DFT results

Within PBE+D3(BJ), hexagonal TiMoSe2Te2 (P-6m2) (ε_biax = +0.8% in the (0001) plane) is found to have a unit-cell parameter a of 3.436 Å, a unit-cell parameter c of 13.25 Å, a theoretical density of 6.826 g/cm3, a mean NN distance of 2.651 Å, a shortest Ti–neighbor distance in the first coordination shell of 2.739 Å and a d_max from Ti to its first coordination shell of 2.739 Å.
Within MS2, hexagonal Pd6GeSi2 (P-6) is found to have a DOS near EF (about ±0.2 eV) of 0.213 states/eV per atom.
YScAlN3 (Imm2) was studied in mBJ, where its calculated energy band gap equals 1.50 eV.
Within SCAN, tetragonal BaZrO2Se (P4/mmm) is found to have a ΔHf of -2.80 eV atom⁻¹.
tetragonal ZnFeO2 (P4/mmm) was studied in GGA-PBEsol, where its DOS(EF) equals 0.590 states/eV per atom, its ⟨vF⟩ equals 2.174 10⁵ m/s, its degree of spin polarisation around EF equals -94.89 % and its largest local spin magnetic moment μ_spin equals 3.395 μ_B.
Within DFT-LDA, hexagonal GaN (P6_3/mmc) is found to have a calculated Eg (direct) of 1.793 eV. Experimentally, GaN (wurtzite, P63mc) has a band gap of 3.4 eV (optical).
Within MACE-MPA-0 (machine-learned potential), Ni2GeSi (Pmc21) is found to have a volume of 12.9 Å3/atom.
A 2D form of ordered SnS0.5Te0.5 was studied in HSE06@PBE, where its E_vac − E_CBM equals 3.34 eV.
Within PBE+D3(BJ), HfSSe (P-6m2) is found to have a theoretical density of 7.043 g/cm3, a mean NN distance of 2.625 Å, a unit-cell parameter a of 3.571 Å, a unit-cell parameter c of 12.36 Å and an average nearest-neighbor distance at the 6-coordinate Hf site of 2.625 Å.
Within GGA-PBE, NbN (Fm-3m) is found to have a volume of 10.8 Å3/atom. When it is measured, the volume is 10.57 Å³/atom (diffraction).
A 2D form of Pb3BiSb5Te12 was studied in r2SCAN meta-GGA, where its unit-cell parameter a equals 7.608 Å, its mean NN distance equals 3.092 Å and its distance between the outermost atomic planes equals 11.24 Å.
BaEuSi4As4 (P42mc) was studied in PBE+U, where its largest local spin magnetic moment μ_spin equals 6.750 μ_B.
Within GGA-PBEsol, La2TiCoS6 (Fm-3m) is found to have a volume of 18.9 Å3/atom.
SbAgSn2Al2 (P-6m2) (at 3 GPa) was studied in GGA-PBE, where its volume equals 22.0 Å3/atom.
Within r2SCAN meta-GGA, a 2D form of VReS4 (at the lattice parameters of MoReS4) is found to have a mean NN distance of 2.365 Å, a distance between the outermost atomic planes of 2.995 Å and an average nearest-neighbor distance at the 6-coordinate V site of 2.361 Å.
Ti2Ga6C (Fm-3m) was studied in DFT-LDA (remark: doubtful: it includes the strain energy of another functional's geometry), where its ΔHf equals 0.24 eV atom⁻¹.